InGa3AlP3As2 (C222, No. 21) by PBEsol (remark: doubtful: it relaxed to a cell whose proportions differ from the given one's by over 8%) => formation energy per atom -0.34 eV/atom
Ca3Pt2In3 (P-62m, No. 189) by r2SCAN => formation energy per atom -0.76 eV/atom
SrAl2Te4 (I422, No. 97) by PET-OMAD-S (machine-learned potential) => formation energy per atom -0.81 eV/atom
Ba2Lu2CuAgS6 (Amm2) by MS0 (remark: doubtful: it includes the strain energy of another functional's geometry) => formation energy per atom -1.77 eV/atom
Ti4C2AsP (P-6m2, No. 187) by r2SCAN => formation energy per atom -1.11 eV/atom
LuSc3HfN4 (Cm) by r2SCAN => formation energy per atom -1.89 eV/atom
Hf4C2AsSe (P-6m2, No. 187) by PBEsol => formation energy per atom -1.15 eV/atom
KLiZnO2 (C2/m) by HSE06 => formation energy per atom -1.58 eV/atom
YAu2In (P63/mmc, No. 194) by LDA (remark: doubtful: it includes the strain energy of another functional's geometry) => formation energy per atom -0.73 eV/atom
Cs2CuMnCl6 (I4/mmm, No. 139) by TM (remark: doubtful: it includes the strain energy of another functional's geometry) => formation energy per atom -1.49 eV/atom
Pt2S3Se (Cm, No. 8) by optB88-vdW (remark: doubtful: it includes the strain energy of another functional's geometry) => formation energy per atom -0.46 eV/atom
Ag2Se (Pnma, No. 62) by PET-OMAD-S (machine-learned potential) => formation energy per atom -0.03 eV/atom [experimental value: Ag2Se (P212121): formation enthalpy -43 kJ/mol (298 K, thermochemical tables)]
Ta4Nb4HfTiC10 (P2/m, No. 10) by r2SCAN => formation energy per atom -0.80 eV/atom
HfCoSi (Pnma) by vdW-DF2 => formation energy per atom -0.62 eV/atom
PtNb2Se6 (C2/m, No. 12) by PET-OMat-S (machine-learned potential) (remark: doubtful: it includes the strain energy of another functional's geometry) => formation energy per atom -0.69 eV/atom
CaAu5Ge2 (Immm, No. 71) by SevenNet-0 (machine-learned potential) => formation energy per atom -0.32 eV/atom